Calculated properties

1. Cs2PtSb2 in Cmcm, No. 63: DFT-PBEsol formation energy -0.5 eV/atom
2. Ba2Cu2BiAs in Pmma, No. 51: DFT-PBEsol volume 27 Å³/atom
3. Mn2CuNiSe4 in P-42m, No. 111: MACE-MPA-0 (machine-learned potential) volume 22 Å³/atom
4. Sn4C2TeSe in P-6m2: DFT-PBEsol formation energy 0.6 eV/atom
5. La5ZnPb3 in P63/mcm, No. 193, under biaxial strain of -0.8% in the (0001) plane: DFT-PBEsol density of states within about 0.4 eV of the Fermi level 1.134 states/eV per atom, energy relative to the unstrained cell 1.712 meV/atom, mean in-plane stress, positive in tension -1.014 GPa
6. Fe7Ni in Pmmm, No. 47: DFT-HSE06 bulk modulus 142 GPa
7. Bi8Te3 in R-3m, No. 166, uniaxial strain ∥ [0001]: -1%: SCAN+rVV10 volume 34 Å³/atom
8. SrNb2O6 in P-31m, No. 162: vdW-DF2 (remark: doubtful) electron effective mass 4.97 m_e
9. C7H7ClO4 in P-1, No. 2, under biaxial strain of +3% in the (010) plane: HSE06+D3 volume 11 Å³/atom [lab value: unstrained C7H7ClO4 (P-1): volume = 10.36 Å³/atom (120 K, diffraction)]
10. C28H30O2S2 in P-1, No. 2, 4 GPa: DD-r2SCANH calculated band gap 1.9 eV
11. Co2Pt2Ni3 in R-3m, No. 166, uniaxial strain ∥ [1-100]: -1.2%: DFT-r2SCAN density of states within about 0.2 eV of the Fermi level 1.044 states/eV per atom, spin polarisation near the Fermi level -71.46 %, largest spin moment on one atom 2.058 μB, energy relative to the unstrained cell 1.708 meV/atom, uniaxial stress, positive in tension -3.772 GPa
12. IrB2 in Pmmn, No. 59, 15 GPa: LDA (VWN) density of states within about 0.2 eV of the Fermi level 0.260 states/eV per atom
13. SbBS in R-3m: HISS density of states within about 0.2 eV of the Fermi level 0.099 states/eV per atom
14. TaNb2W5 in Cmmm: DFT-PBEsol density of states within about 0.4 eV of the Fermi level 0.513 states/eV per atom, energy relative to the I4/mmm order -5.712 meV/atom
15. Fe2CoB2 in P4/mbm: DFT-r2SCAN magnetic moment 1.3 μB/atom
16. TaRuCoNi in Pmmm, No. 47: DFT-r2SCAN magnetic moment 0.4 μB/atom